First-principles data

Q: What does MEAM (force field) give for PdNi$_3$ (space group Cmmm)?
A: The VRH shear modulus G is 77.31 GPa and the Hill-averaged Young's modulus is 203.8 GPa.

Task: estimate the PBEsol+D3 result for NaCsGeBr6 (space group F-43m) (remark: doubtful).
Answer: VRH shear modulus G 6.47 GPa, Hill-averaged Young's modulus 17.32 GPa, C$_{11}$ 35.57 GPa, C$_{12}$ 9.00 GPa, C$_{44}$ 3.81 GPa and Poisson's ratio (Hill) 0.338

Q: What does EAM (force field) give for Bh-ordered CoPt?
A: The VRH shear modulus G is 59.62 GPa, the Hill-averaged Young's modulus is 165.3 GPa, the C$_{11}$ is 336.4 GPa, the C$_{12}$ is 225.5 GPa, the C$_{13}$ is 187.8 GPa and the C$_{33}$ is 311.6 GPa.
Experimentally, CoPt (phase not stated) has a Young's modulus of 196.13 GPa (tempered after quenching, partly ordered).

Q: What does EAM (force field) give for Cu2AgAl2 (space group R-3m)?
A: The VRH shear modulus G is 30.65 GPa, the Hill-averaged Young's modulus is 84.00 GPa, the C$_{11}$ is 169.1 GPa, the C$_{12}$ is 91.52 GPa, the C$_{13}$ is 78.00 GPa and the C$_{33}$ is 145.2 GPa.

Task: estimate the PET-OMat-S (machine-learned potential) result for Pt3Ni3Pb2 (space group P-4m2).
Answer: VRH shear modulus G 45.55 GPa, Hill-averaged Young's modulus 124.5 GPa, C$_{11}$ 202.6 GPa, C$_{12}$ 135.6 GPa, C$_{13}$ 125.9 GPa and C$_{33}$ 218.6 GPa

Task: estimate the PET-OMat-S (machine-learned potential) result for TiMoN$_2$ (space group P4/mmm).
Answer: VRH shear modulus G 84.38 GPa, Hill-averaged Young's modulus 230.1 GPa, C$_{11}$ 410.6 GPa, C$_{12}$ 296.6 GPa, C$_{13}$ 152.0 GPa and C$_{33}$ 506.3 GPa

Task: estimate the PET-OMat-S (machine-learned potential) result for Hf3Si3N8 (space group P-6).
Answer: VRH shear modulus G 42.58 GPa, Hill-averaged Young's modulus 116.9 GPa, C$_{11}$ 206.9 GPa, C$_{12}$ 145.9 GPa, C$_{13}$ 89.96 GPa and C$_{33}$ 310.5 GPa

Task: estimate the PET-OMAD-S (machine-learned potential) result for PtCoSe$_2$ (space group R$\bar{3}$m).
Answer: VRH shear modulus G 21.80 GPa, Hill-averaged Young's modulus 61.25 GPa, C$_{11}$ 96.41 GPa, C$_{12}$ 82.48 GPa, C$_{13}$ 100.3 GPa and C$_{33}$ 376.9 GPa

Q: What does rigid-ion Morse (force field) give for TiSiO$_4$ (space group Cmmm)?
A: The VRH shear modulus G is 128.8 GPa, the Hill-averaged Young's modulus is 332.9 GPa, the Poisson's ratio (Hill) is 0.293, the isotropic aggregate V$_P$ is 10.31 km/s, the isotropic aggregate V$_S$ is 5.581 km/s and the θ$_D$^el is 879.5 K.

Q: What does PET-OMat-S (machine-learned potential) give for Mo6GaAl (space group Pm-3)?
A: The VRH shear modulus G is 98.58 GPa, the Hill-averaged Young's modulus is 256.4 GPa, the C$_{11}$ is 369.2 GPa, the C$_{12}$ is 136.5 GPa and the C$_{44}$ is 88.22 GPa.

Q: What does MACE-MPA-0+D3(BJ) (machine-learned potential) give for KF (space group Fm$\bar{3}$m)?
A: The VRH shear modulus G is 18.46 GPa, the Hill-averaged Young's modulus is 46.21 GPa, the C$_{11}$ is 69.87 GPa, the C$_{12}$ is 11.59 GPa, the C$_{44}$ is 13.48 GPa and the Poisson's ratio (Hill) is 0.252.
Experiment gives it a shear modulus of 16.4 GPa, a Young's modulus of 42.58 GPa (NaCl structure, polycrystal, 298 K, Voigt-Reuss-Hill average of single-crystal constants, from single-crystal elastic constants), a C11 of 65.8 GPa (rock salt, single crystal), a C12 of 15.2 GPa (cubic, single crystal, 295 K), a C44 of 12.32 GPa (single crystal, 300 K) and a Poisson's ratio of 0.275 (isotropic average of measured elastic constants).

Q: What does DFT-LDA give for BSb (space group P$\bar{6}$m2)?
A: The VRH shear modulus G is 31.26 GPa, the Hill-averaged Young's modulus is 77.87 GPa, the C$_{11}$ is 268.4 GPa, the C$_{12}$ is 90.08 GPa, the C$_{13}$ is 1.93 GPa and the C$_{33}$ is 20.95 GPa.